{"formula": "Sn", "sg": "Immm", "case": "at 1 GPa", "xc": "MS2", "density of states N(E) averaged over approximately EF ± 0.4 eV [states/eV per atom]": 0.498}
{"formula": "Mo3ReS7Se", "sg": "P3m1", "xc": "PBE+D3(BJ)", "density of states N(E) averaged over approximately EF ± 0.4 eV [states/eV per atom]": 0.274, "spin polarization around the Fermi energy [%]": 15.63, "largest atomic spin magnetic moment [μ_B]": 0.364}
{"formula": "NbW2MoSe8", "sg": "Pmm2", "case": "+3% uniaxial strain along [001], other dimensions held", "xc": "DFT-LDA", "remark": "doubtful", "density of states N(E) averaged over approximately EF ± 0.4 eV [states/eV per atom]": 0.262}
{"formula": "fct FePt", "xc": "optB86b-vdW", "remark": "not the ground state; doubtful: the run may have ended in a false, metastable or unconverged electronic or spin state", "density of states N(E) averaged over approximately EF ± 0.4 eV [states/eV per atom]": 1.253, "largest atomic spin magnetic moment [μ_B]": 2.837, "experimental value": "ordered moment = 2.8 μB (for Fe, by neutron diffraction, on a bulk sample)"}